Computed values

1. hexagonal In2SeS in P6_3mc, #186: HSE06+D3(BJ) theoretical widest gap near the Fermi level 1.408 eV, theoretical gap between filled and empty levels 1.408 eV
2. ZnSe in P42/mnm, P substituting for Se, 1 in 16: LDA theoretical widest gap near the Fermi level 1.163 eV, theoretical gap between filled and empty levels 0.000 eV [observed: undoped ZnSe (zincblende, F-43m): band gap = 2.7 eV (298 K)]
3. trigonal SnPb5S3Se3 in P3m1, #156, substitutional antimony impurity at the sulfur site (site 1 of 3), 1/9 substitution: HSE06 theoretical widest gap near the Fermi level 0.339 eV, largest spin moment on one atom 0.110 μB
4. Cd5HgS6 in P2: HSE06 theoretical widest gap near the Fermi level 1.800 eV, theoretical gap between filled and empty levels 1.800 eV
5. K3NaZn2Sn2 in Pm: B3LYP theoretical widest gap near the Fermi level 1.062 eV, theoretical gap between filled and empty levels 1.062 eV
6. monoclinic HgCd3S3Se in Cm, #8, substitutional copper impurity at the mercury site, 1/4 substitution: HSE06 (remark: doubtful: a hybrid seldom loses a moment, so this one has probably kept a false state from its start) theoretical widest gap near the Fermi level 1.351 eV, theoretical gap between filled and empty levels 0.000 eV, net spin moment of the cell 0.000 μB, largest spin moment on one atom 0.000 μB
7. tetragonal barium molybdate, substitutional germanium impurity at the oxygen site, 1/16 substitution: HSEsol theoretical widest gap near the Fermi level 2.179 eV, theoretical gap between filled and empty levels 1.700 eV [observed: undoped BaMoO4 (I41/a): band gap = 4.43 eV (Urbach fit of absorption edge)]
8. delafossite ScCuO2 in R-3m: DD-RSH-CAM theoretical widest gap near the Fermi level 4.686 eV, theoretical gap between filled and empty levels 4.686 eV [observed: optical gap = 3.88 eV (3-layer polytype, powder, UV-vis absorption spectra)]
9. monoclinic Ba2CN2I2 in C2/m, #12, neutral carbon-on-iodine antisite, supercell of 28 atoms: DD-r²SCANH theoretical widest gap near the Fermi level 4.935 eV, theoretical gap between filled and empty levels 4.935 eV, net spin moment of the cell 3 μB
10. MoSeTe in P63mc, neutral Te vacancy, 24-atom cell: evGW@r²SCAN theoretical widest gap near the Fermi level 0.574 eV, theoretical gap between filled and empty levels 0.574 eV
11. SnGe3SeTe3 in Cm, neutral Te-on-Se antisite, 48-atom cell: HSE06 theoretical widest gap near the Fermi level 0.443 eV, theoretical gap between filled and empty levels 0.443 eV
12. orthorhombic Ga2InAs3 in Pmm2, #25: HSE06 theoretical widest gap near the Fermi level 0.822 eV, theoretical gap between filled and empty levels 0.822 eV